Simulation summary

| Crystal | Symmetry | System | Method | Remark | Average volume per atom [A^3/atom] | experiment |
|---|---|---|---|---|---|---|
| beta-Co | - | - | MEAM (force field) | - | 11.1 | volume 11.13 Å³/atom (291 K, diffraction) |
| MgCdBe2Te4 (magnesium cadmium beryllium telluride) | P3m1 | - | r2SCANh | - | 28.1 | - |
| intermetallic NbMoCo | Cm | P = 7.5 GPa | DFT (PBEsol) | - | 13.9 | - |
| intermetallic MnInAl2 | I4/mmm | - | HSE06 hybrid DFT | doubtful | 18.3 | - |
| K2BrI | P4/mmm | - | PET-OMat-S (machine-learned potential) | - | 42.4 | - |
| intermetallic Ti3Sn | Cmcm | P = 8 GPa | HSE06 hybrid DFT | - | 16.7 | - |
| Ge4Si5C3 | Pm | - | GAM | - | 16.4 | - |
| intermetallic TiNi2Al | Fm-3m | biaxially strained by -1.6% in the (001) plane | DFT (PBEsol) | - | 12.2 | - |
| CrRhNi2 | F222 | -1.2% biaxial strain in the (001) plane | r2SCAN meta-GGA | doubtful | 11.8 | - |
| Co2BiSbO6 | R-3 | - | r2SCAN meta-GGA | - | 13.1 | - |
| HfSiO4 | Cmmm | - | HSE06 hybrid DFT | - | 10.0 | HfSiO4 (I41/amd): volume 10.73 Å³/atom (diffraction) |
| HgInAsS | R3m | - | PET-MAD-S 1.6 (machine-learned potential) | - | 27.4 | - |
| CsMgBiBr6 (cesium magnesium bismuth bromide) | P-31c | - | DFT (PBEsol) | - | 39.4 | - |
| Cs2AgCuTe2 | P-6m2 | - | r2SCAN meta-GGA | - | 36.0 | - |
| Sn4Ge2S3Te3 | P2/m | P = 4.5 GPa | r2SCAN meta-GGA | - | 25.1 | - |
| intermetallic TiTa2Cu | P4mm | - | PET-OMat-S (machine-learned potential) | - | 16.4 | - |
| Fe4CoSb4 (iron cobalt antimonide) | I4/m | - | r2SCAN meta-GGA | - | 18.8 | - |
| Pt2Tl3 | P-3m1 | - | DFT (PBEsol) | - | 21.7 | - |
| intermetallic Pt3Cu4 | R3m | biaxially strained by +2% in the (0001) plane | r2SCAN meta-GGA | - | 13.7 | - |
| intermetallic Pt7Mn4 | P-1 | - | DFT (PBEsol) | not the ground state | 14.5 | - |
| NaCu2VS4 (sodium copper vanadium sulfide) | P-42m | +1.2% uniaxial strain parallel to [110] | HSE06 hybrid DFT | - | 25.5 | - |
| half-Heusler YNiSb | - | biaxially strained by -0.8% in the (001) plane | SCAN | - | 20.5 | unstrained YNiSb (F-43m): volume 20.96 Å³/atom (diffraction) |
| Mg4TiSnO8 (magnesium titanium tin oxide) | P-1 | biaxially strained by -1% in the (001) plane | DFT (PBEsol) | - | 12.0 | - |
| LaAgSeSO8 | P3m1 | - | HSE06 hybrid DFT | - | 16.0 | - |